Calculated properties

AlGe2TaO6 (Fm-3m) / AM05 / average volume per atom 11.2 Å³/atom
wurtzite CdS / SCAN / average volume per atom 25.2 Å³/atom [experimental value: volume = 25.12 Å³/atom (diffraction)]
Ni4PdCo2 (R-3m), (0001)-plane biaxial strain: +1.2% / PET-OMat-S (machine-learned potential) / average volume per atom 11.8 Å³/atom
Tl2Cs2I3Cl3 (R3m) / SevenNet-l3i5 (machine-learned potential) / average volume per atom 43.2 Å³/atom
WSnTe4 (P-6m2), (0001)-plane biaxial strain: -1.5% / rev-vdW-DF2 / average volume per atom 27.7 Å³/atom
Ag2MgSiS4 (Aem2) / MACE-MPA-0 (machine-learned potential) / average volume per atom 22.2 Å³/atom
Mo (Im-3m) / r2SCAN+rVV10 / average volume per atom 15.6 Å³/atom [experimental value: volume = 15.58 Å³/atom (diffraction)]
chalcopyrite InAgS2 (I-42d) / PBE / average volume per atom 25.2 Å³/atom [experimental value: volume = 24.16 Å³/atom (diffraction)]
wurtzite SiC, (10-10)-plane biaxial strain: -0.8% / PET-OMAD-S (machine-learned potential) / average volume per atom 10.2 Å³/atom [experimental value: unstrained SiC (P63mc): volume = 10.34 Å³/atom (diffraction)]
MnRhAsBi (P3m1) / PBE / average volume per atom 20.0 Å³/atom
HfTi2Ni2Si3 (Pm), +3% biaxial strain in the (001) plane / PBEsol / average volume per atom 14.3 Å³/atom
Mo5W3N8 (P-3m1) / r²SCAN / average volume per atom 10.1 Å³/atom